DFT-HSE06 gives NiAs-type NbS [P63/mmc] (-1.5% uniaxial strain along [11-20]) a volume per atom of 15 Å^3/atom. When unstrained NbS (P63/mmc) is measured, the volume is 15.42 Å³/atom (diffraction).

DFT (LDA) predicts that monoclinic W2MoTe6 [C2/m] has a density of states within about 0.2 eV of the Fermi energy of 0.435 states/eV per atom.